Simulation summary

Formula	Space group	System	Functional	Remark	Result	experimental value
CsRb3Br8	Cm	-	r2SCAN meta-GGA	without LO-TO splitting	highest optical phonon frequency at Γ 210 cm^-1	-
CoLa2NiSe6	R-3	-	rSCAN	-	volume 21.5 A^3/atom	-
AlNaO2	I-42d	-	rVV10	-	volume 12.5 A^3/atom	-
AsMg2N3	Cmc2_1	-	DFT (PBEsol)	without LO-TO splitting	highest optical phonon frequency at Γ 823 cm^-1	-
LaBiO2I2	P4mm	-	DFT (PBEsol)	-	Debye characteristic temperature from elastic data 178.3 K	-
BiTaZn	I4/mmm	-	HSE06 hybrid DFT	-	density of states within about 0.2 eV of the Fermi energy 0.298 states/eV per atom; Voigt–Reuss–Hill shear modulus 39.28 GPa; modulus of elasticity (Hill average) 102.0 GPa; elastic stiffness constant C11 135.8 GPa; elastic stiffness constant C12 97.81 GPa; elastic stiffness constant C13 55.29 GPa	-
magnetite (Fe3O4)	Fd-3m	under 20 GPa	r2SCAN meta-GGA	-	volume 9.9 A^3/atom	Fe3O4 (Fd-3m) at ambient pressure: volume = 10.57 Å³/atom (diffraction)
Mo2S8VW	P-6m2	-	HSE06+D3(BJ)	-	volume 16.6 A^3/atom	-
F8SiSr2	C2/m	-	HSE06 hybrid DFT	-	enthalpy of formation -3.76 eV per atom	-
Pt2Ni2CuRu3	Fmmm	-	PET-MAD-S 1.6 (machine-learned potential)	-	volume 13.0 A^3/atom	-
Mo2SSeTe2	R3m	-1.2% biaxial strain in the (0001) plane	revPBE0	-	calculated smallest direct gap 2.250 eV	-
NbTiGe	I4/mmm	-	DFT-LDA	-	density of states within about 0.2 eV of the Fermi energy 0.668 states/eV per atom	-
Hg2ZnSeTe2	Imm2	at 6 GPa	DFT (PBEsol)	without LO-TO splitting	highest optical phonon frequency at Γ 224 cm^-1	-
AuIn3Sr2	Cm	-	r²SCAN+SOC	-	density of states within about 0.2 eV of the Fermi energy 0.452 states/eV per atom	-
AgAuNi8	P2/m	-	DFT-LDA	-	calculated energy gap 0.00 eV	-
AuRbS2Se	C2/c	-	DD-RSH-CAM	-	calculated smallest direct gap 3.279 eV	-
MnO6Pd2Pt	Cmmm	under biaxial strain of +0.75% in the (001) plane	PBEsol+DMFT	-	maximum PM-phase persistent d-shell moment 4.783 μ_B; maximum equal-time d-shell moment 4.807 μ_B	-
C6Mo5W	P-6m2	-	OFR2	-	density of states within about 0.4 eV of the Fermi energy 0.218 states/eV per atom	-
La3Bi6SbAs2	C2/m	+1% biaxial strain in the (010) plane, other dimensions held	DFT (PBEsol)	-	calculated energy gap 0.00 eV	-
Cu2Ni3Ti	P4/mmm	-	DFT (PBEsol)	-	ρ0 × λ (∥ c) 26.86 10⁻¹⁶ Ω m²	-
LiGaSSe	I212121	-	OFR2	-	volume 21.1 A^3/atom	-
BiIn	I4/m	-	MACE-MPA-0 (machine-learned potential)	-	enthalpy of formation 0.02 eV per atom	-
BC4CuN4	P-43m	under biaxial strain of +2.4% in the (111) plane, other dimensions fixed	r2SCAN meta-GGA	without LO-TO splitting	highest optical phonon frequency at Γ 2284 cm^-1	-
AuCNO	P2_1/m	-	rev-vdW-DF2	-	volume 15.7 A^3/atom	-
Pd4Ti	I4/m	fixed TiCu4 cell	r2SCAN meta-GGA	-	ρ0 × λ (∥ c) 11.24 10⁻¹⁶ Ω m²	-
Rh5Ta3	Amm2	fixed Mo3Rh5 cell	r²SCAN+SOC	doubtful: the average over energy may be far from the value at the Fermi level itself, and can even change the other way	density of states within about 0.2 eV of the Fermi energy 0.725 states/eV per atom	-
BIr	P4/nmm	-	DFT (PBEsol)	-	calculated energy gap 0.00 eV	-
Br2I2In2KNa	P2/m	-	HSE06 hybrid DFT	-	I–neighbour distance averaged over the 6 closest atoms 3.388 Å; Br–neighbour distance averaged over the 6 closest atoms 3.385 Å	-
Li4AgNI2	Immm	-	rev-vdW-DF2	-	calculated smallest direct gap 2.097 eV	-
InZr3	Pm-3n	-	HSE06 hybrid DFT	doubtful: it includes the strain energy of another functional's geometry	enthalpy of formation -0.25 eV per atom	-
Al4S4SeTe	Imm2	-	r2SCAN meta-GGA	-	ε∞ (isotropic average) 4.671; n_avg (long-wavelength limit, mean over directions) 2.161	-
Pd5Tl	Cmmm	-	PET-OMat-S (machine-learned potential)	-	lowest zone-center optical phonon frequency (negative if imaginary) 93.49 cm^-1	-